Simulation summary

According to PBE0, antifluorite Na2S (Fm-3m) has a calculated minimum direct energy gap of 4.213 eV.
Experiment gives In0.5Ga0.5N (alloy, wurtzite, P63mc) a band gap of 1.75 eV (film, 295 K, optical absorption). At the HSE level, ordered In$_{0.5}$Ga$_{0.5}$N (P$\bar{4}$m2) shows a calculated minimum direct energy gap of 1.441 eV.
As measured, SrCl2 (Fm-3m) at ambient pressure has a band gap of 7.5 eV. At the PBE0@PBE level, cubic SrCl$_{2}$ (at 1.5 GPa) shows a calculated minimum direct energy gap of 7.595 eV.
At the GW (G0W0@PBE) level, niningerite (MgS) (at 5 GPa) shows a calculated minimum direct energy gap of 5.759 eV.
At the GW (G0W0@PBEsol) level, ScAgSe2 (P-3m1) shows a calculated minimum direct energy gap of 1.941 eV.
At the DFT-LDA level, ordered AlAs$_{0.5}$Sb$_{0.5}$ (P$\bar{4}$m2) (-1.2% uniaxial strain along [001]) shows a calculated minimum direct energy gap of 0.659 eV.
At the GGA-PBEsol level, PbTiO3 (P4mm) shows a calculated minimum direct energy gap of 2.222 eV.
Experimentally, unstrained SiO2 (P42/mnm) has an optical gap of 8.75 eV (single crystal, 290 K, optical absorption threshold). At the HSE06@PBE level, β-cristobalite SiO2 (I-42d) (-1% biaxial strain in the (001) plane) shows a calculated minimum direct energy gap of 7.684 eV.
At the DFT-LDA level, FeAs$_{2}$ (Pnnm) (at 10 GPa) shows a calculated minimum direct energy gap of 0.511 eV.
When K2SiF6 (Fm-3m) is measured, the optical gap is 9.6 eV (powder, 7.3 K, exciton peak in synchrotron VUV luminescence excitation spectrum). According to HSE06@PBE, cubic K2SiF6 (Fm-3m) has a calculated minimum direct energy gap of 9.803 eV.
At the GGA-PBE level, diamond-cubic Ge (Fd$\bar{3}$m) (at 2 GPa) shows a calculated minimum direct energy gap of 0.225 eV.
At the GW (G0W0@LDA) level, ScInN2 (P4/mmm) (at 3 GPa) shows a calculated minimum direct energy gap of 1.843 eV.
Experimentally, PbSe (Fm-3m) has a smallest direct gap of 0.29 eV (rocksalt, 300 K, direct). At the r²SCAN level, rock-salt PbSe (Fm-3m) shows a calculated minimum direct energy gap of 0.672 eV.
At the HSE06@PBE level, Na2Te (Fm-3m) (+1.6% uniaxial strain along [110], other dimensions held) shows a calculated minimum direct energy gap of 2.773 eV.
In the lab, CdS (P63mc) at ambient pressure shows a band gap of 2.42 eV. According to GGA-PBE, wurtzite CdS (P6$_{3}$mc) (at 4 GPa) has a calculated minimum direct energy gap of 1.314 eV.
In experiments on GaP (F-43m), the smallest direct gap is 2.89 eV (zincblende, 0 K). At the GW (G0W0@PBEsol) level, cubic GaP shows a calculated minimum direct energy gap of 2.747 eV.